ordered Pb4SnS2.5Se2.5 (space group #2), substitutional antimony on the tin site (Sb_Sn), 1-in-4 replacement by HSE => computed widest gap near the Fermi level 0.273 eV, computed gap between filled and empty levels 0.000 eV
SiC2N4 (space group #224), substitutional rhenium on the silicon site (Re_Si), 1-in-8 replacement by HSE => computed widest gap near the Fermi level 1.692 eV, computed gap between filled and empty levels 1.107 eV, net spin moment of the cell 1 μB, largest spin moment on one atom 0.327 μB
ordered AlAs0.4Sb0.6 (space group #8) by GGA-PBEsol => computed widest gap near the Fermi level 0.709 eV, computed gap between filled and empty levels 0.709 eV
zinc-blende BP, substitutional iron on the boron site (Fe_B), 1-in-27 replacement by DD-RSH-CAM (remark: doubtful) => computed widest gap near the Fermi level 0.251 eV, computed gap between filled and empty levels 0.000 eV [measured: undoped BP (F-43m): band gap = 2.0 eV (298 K)]
ordered HfS0.25Se1.75 (space group #156), neutral vacant selenium site (Va_Se) (site 2 of 7), 36-atom host supercell by DFT-LDA => computed widest gap near the Fermi level 0.426 eV, computed gap between filled and empty levels 0.000 eV
ordered Ga0.5Al0.5Sb (space group #21), neutral vacant aluminum site (Va_Al) (site 1 of 2), 24-atom host supercell by GGA-PBEsol => computed widest gap near the Fermi level 0.375 eV, computed gap between filled and empty levels 0.000 eV
BaAl2O4 (space group Ama2), neutral Al vacancy, 42-atom cell by mBEEF => computed widest gap near the Fermi level 3.544 eV, computed gap between filled and empty levels 0.580 eV [measured: BaAl2O4 (P63): optical gap = 6.5 eV (roughly, at 10 K, by ultraviolet excitation spectroscopy, on a powder)]
antifluorite Li6CoO4 by HSE => computed widest gap near the Fermi level 3.959 eV, computed gap between filled and empty levels 3.959 eV, largest spin moment on one atom 2.561 μB